Computed values

Al₂Ni₁₀Y₅(010) (space group Imm2), ISPIN = 1 by DFT (r2SCAN) => surface energy per unit area 1.60 J/m2
HgTa₂₈Te₄Se₄ (space group P4mm) by r2SCAN+rVV10 => total magnetic moment per atom 0.00 μB/atom
BaPbTeIF (space group P4/nmm) by optB86b-vdW => calculated smallest valence-to-conduction band separation at the same k-point 1.30 eV
Pd₃CeS₄ (space group Pm3̄n) by DFT (r2SCAN) => calculated band gap 0.00 eV
NbRh3Pd2 (space group R3m) by DFT (r2SCAN) => total magnetic moment per atom 0.00 μB/atom
InMgLiTeO₆ (space group R3) by DFT (r2SCAN) => density 5.57 g/cm^3, cohesive energy (E_coh) 4.41 eV/atom
RuTi₁₆Mg₁₅O₄₈ (space group R3) by DFT (r2SCAN) => density 4.05 g/cm^3, cohesive energy (E_coh) 6.21 eV/atom
Al₇Gd₄Ca₂Si₃O₂₃N (space group C2), site: Gd4 by PBEsol ΔSCF, scaled to measurement => energy of the first 4f→5d absorption band of Ce³⁺ 2.60 eV, photon energy of Ce(III) 5d-4f luminescence 2.31 eV